Simulation summary

* spinel Yb₂CdS₄: LDA a-axis length 10.878 angstrom [expt.: a = 11.068 Å (spinel)]
* TiB (space group Pnma): optB86b-vdW magnetization M 0.00 μ_B/atom
* KAg₂SbS₃ (space group No. 2): PBEsol a-axis length 6.682 angstrom, lattice constant b 9.315 angstrom, c lattice constant 10.791 angstrom, interaxial angle alpha 90.76 °, unit cell parameter beta 92.99 °, unit cell angle ∠(a, b) 90.63 °
* berndtite (stannic sulfide) (space group No. 164), on the r2SCAN+rVV10 structure: G0W0@r²SCAN calculated E_g^dir 2.98 eV [expt.: smallest direct gap = 2.88 eV (optical measurement)]